Calculated properties

Task: estimate the r2SCAN+rVV10 result for BaBe2V2O8 [P-1].
Answer: formation enthalpy -2.85 eV/atom

Q: What does PBE give for tellurium (Te) [Cmmm]?
A: The formation enthalpy is 0.10 eV/atom.
Experiment gives Te (amorphous) a formation enthalpy of 2.7 kcal/mol, or 0.117 eV/atom (298 K, amorphous precipitate).

Q: What does r2SCAN+U give for RbCo2O3 [Cc]?
A: The magnetic moment per atom is 0.17 μB/atom.

Q: What does r2SCAN+U give for BaEr2NiO5 [Immm]?
A: The V/N is 13.3 Å3/atom.
In the lab, BaEr2NiO5 (Immm) shows a volume of 13.45 Å³/atom (diffraction).